Calculated properties

Li2CuTaSe2S2 (Fmm2) | LDA (remark: doubtful) | direction-averaged hole mass mh (harmonic mean) 1.374 m0
magnesium vanadium oxide MgV2O4 (R3m) | HSE06 (remark: not the ground state) | calculated band gap 2.2 eV
high-temperature barium metasilicate, under biaxial strain of -3.6% in the (100) plane | r2SCAN (remark: doubtful) | E(ε) − E(0) 16.30 meV/atom
lead telluride Pb3Te4 (R-3m) | TM | mean density of states in a window of roughly ±0.2 eV centred on EF 0.687 states/eV per atom
Mg3S2Se (P-4m2) | r2SCAN | atomic volume 24 Å³/atom
YS (Fm-3m), on the lattice of LaS | r2SCAN | bulk modulus B 38 GPa [expt.: unstrained YS (Fm-3m): bulk modulus 96.95 GPa]
corundum-type In2O3 (R-3c), -4.5% uniaxial strain along [1-100] | PBEsol | E(ε) − E(0) 15.73 meV/atom | longitudinal stress in uniaxial tension (+) or compression (−) -8.459 GPa
Ir2Pt intermetallic (P-3m1) | PET-OMat-S (machine-learned potential) | elastic modulus C44 122.6 GPa | Poisson's ratio (Voigt–Reuss–Hill average) 0.303 | polycrystalline longitudinal sound velocity 4.706 km s⁻¹ | polycrystalline shear wave velocity 2.503 km s⁻¹ | elastic Debye temperature θD 338.6 K
ordered ScSbSe1.5Te1.5 (Pm) | rev-vdW-DF2 | atomic volume 28 Å³/atom
iron gallium silicide Fe5Ga4Si (P4/mmm) | PBEsol | calculated band gap 0.0 eV
ordered CeSeBr0.5Cl0.5 (P-4m2), under uniaxial strain of +2% in the [001] direction, other dimensions fixed | OFR2 | near-EF spin polarization 99.90 % | maximum spin magnetic moment on a single atom 0.938 μ_B | E(ε) − E(0) 3.302 meV/atom | longitudinal stress in uniaxial tension (+) or compression (−) 2.577 GPa
platinum nickel sulfide PtNi3S6 (R-3), R-3-type order, 50% pairs of dissimilar atoms | SOGGA (remark: doubtful: it includes the strain energy of another functional's geometry) | total-energy difference E − E(ordered R3) -0.572 meV/atom
hafnium zirconium niobium oxide Hf2ZrNbO8 (P-42m) | r2SCAN | heat of formation -3.5 eV/atom
elemental sulfur (Pnnm), under biaxial strain of +1.5% in the (001) plane | r2SCAN+D3(BJ) | direction-averaged hole mass mh (harmonic mean) 1.196 m0 | E(ε) − E(0) 0.622 meV/atom | mean in-plane stress (negative in compression) 0.364 GPa
ordered SnSe0.6Te0.4 (R-3m), fixed Ge5Se3Te2 cell | r2SCAN | mean nearest-neighbor separation 2.854 Å | mean Sn-site bond distance (CN = 6) 2.881 Å
C11H7N (P21), under biaxial strain of +2.25% in the (001) plane | r2SCAN50 | calculated Eg (direct) 5.835 eV
manganese boride Mn3B4 (Immm), external pressure of 16 GPa | rSCAN | net magnetic moment μ 0.9 μB per atom
Pt5Zn3 (Cmmm), +1% uniaxial strain along [001] | WC | mean density of states in a window of roughly ±0.2 eV centred on EF 0.533 states/eV per atom
RbAsS3 (Immm) | M06-SX | calculated band gap 2.9 eV
C6H2B2Cl2O4 (P-1), at 1 GPa | rVV10 | lowest optical phonon frequency at Γ (imaginary shown as negative) 70.32 cm⁻¹
copper chromium selenide Cu2CrSe4 (I-42m), +2% uniaxial deformation along [001] | rev-vdW-DF2 (remark: doubtful: the gap is so narrow that the bands may be crossed or inverted) | calculated Eg (direct) 0.305 eV
mercury lead telluride Hg3PbTe4 (Pm-3m) | vdW-DF2 | mean density of states in a window of roughly ±0.2 eV centred on EF 0.726 states/eV per atom
R-phase NiTi (P-3), under biaxial strain of -2% in the (0001) plane | HSE06 | calculated band gap 0.0 eV [expt.: unstrained NiTi (phase not stated): band gap 0 eV (metallic, no gap)]
ordered TiTaS0.5Se3.5 (P3m1) | rev-vdW-DF2 | heat of formation -1.0 eV/atom
ordered In0.875Al0.125Sb (Pmm2) | LDA | calculated band gap 0.0 eV
Hg3TeSe2 (Cmc21), -3% uniaxial strain along [001], other dimensions held | r2SCAN | E(ε) − E(0) 7.143 meV/atom | longitudinal stress in uniaxial tension (+) or compression (−) -2.405 GPa
Pd7Ge2Si2 (P3m1) | r2SCAN+rVV10 (remark: doubtful: it includes the strain energy of another functional's geometry) | heat of formation -0.4 eV/atom
AuCuZn2 intermetallic (Pmmn), under biaxial strain of -1.6% in the (001) plane | PBEsol | atomic volume 14 Å³/atom [expt.: unstrained AuCuZn2 (Fm-3m): volume 14.26 Å³/atom (diffraction)]
Fe2Pt3Co7 intermetallic (C2/m) | r2SCAN | polycrystalline longitudinal sound velocity 4.953 km s⁻¹ | polycrystalline shear wave velocity 2.419 km s⁻¹ | elastic Debye temperature θD 349.8 K
copper hafnium phosphide Cu2HfP2 (P-3m1), under biaxial strain of -1.5% in the (0001) plane | r2SCAN | lowest optical phonon frequency at Γ (imaginary shown as negative) 114.4 cm⁻¹
BiTeF (P3m1) | PBEsol+D3(BJ) (remark: doubtful: it relaxed to a cell whose proportions differ from the given one's by over 8%) | effective mass of electrons 0.19 m0
MnFe (P6mm) | MACE-MPA-0 (machine-learned potential) | total-energy difference E − E(ordered P-3m1) 77.14 meV/atom